Computed values

When unstrained CdCl2 (phase not stated) is measured, the band gap is 6.7 eV (35 K, approximate, onset of interband transition above exciton peak, reflectance). When cadmium chloride (CdCl$_2$) in Pnnm (fixed CaCl$_2$ cell) is calculated with HSE06@PBE, the calculated E$_g$ is 3.46 eV.
We ran HSE06@PBE on ordered Ga$_{0.5}$Al$_{0.5}$As in P3m1 (ε$_{biax}$ = -1.5% in the (0001) plane) and found that its calculated E$_g$ is 1.62 eV.
We ran DFT (LDA) on Ba$_2$TiPbO$_6$ in P4/mmm (at p = 4 GPa) and found that its calculated E$_g$ is 0.25 eV.
In the lab, Gd2O3 (Ia-3) shows a band gap of 5.6 eV. We ran DFT-HSE06 on hexagonal gadolinium oxide in P$\bar{3}$m1 and found that its calculated E$_g$ is 5.31 eV.
We ran DFT-HSE06 on AlPS4 in P-42c (+1.6% biaxial strain in the (001) plane) and found that its calculated E$_g$ is 3.55 eV.
We ran DFT-PBE on a free-standing 2D crystal of WSSe and found that its calculated E$_g$ is 1.62 eV.
We ran HSE06@PBE on PHF2 in P212121 (at 3 GPa) and found that its calculated E$_g$ is 3.60 eV.
In the lab, unstrained GaSe (R3m) shows a band gap of 2.0 eV. We ran DFT-PBE on γ-gallium selenide (ε$_{biax}$ = +3% in the (0001) plane) (remark: doubtful: the gap is so narrow that the bands may be crossed or inverted) and found that its calculated E$_g$ is 0.12 eV.
We ran BLYP on cubic lead titanate and found that its calculated E$_g$ is 1.71 eV.
When In$_2$O$_2$Te in I4/mmm is calculated with DFT-PBEsol, the calculated E$_g$ is 0.00 eV.
In experiments on unstrained In2Ge2O7 (C2/m), the band gap is 4.43 eV. We ran HSE06@PBE on thortveitite-type indium germanate (uniaxial [010] strain of -2%) and found that its calculated E$_g$ is 3.76 eV.
We ran optB88-vdW on β-sodium disulfide (at p = 2 GPa) and found that its calculated E$_g$ is 1.15 eV.
When ordered GeS$_{0.25}$Se$_{0.25}$Te$_{0.5}$ in Pm (ε$_{biax}$ = -1.5% in the (010) plane) is calculated with DFT-HSE06, the calculated E$_g$ is 0.32 eV.
When Mg3Zn5O8 in Cm (-1% uniaxial strain along [100]) is calculated with PBE0@PBE, the calculated E$_g$ is 4.10 eV.
We ran DFT (LDA) on LiLaRu$_2$O$_6$ in P4/mmm (at p = 20 GPa) and found that its calculated E$_g$ is 0.00 eV.
We ran DFT-PBEsol on Ti4CP2 in P-62m and found that its calculated E$_g$ is 0.00 eV.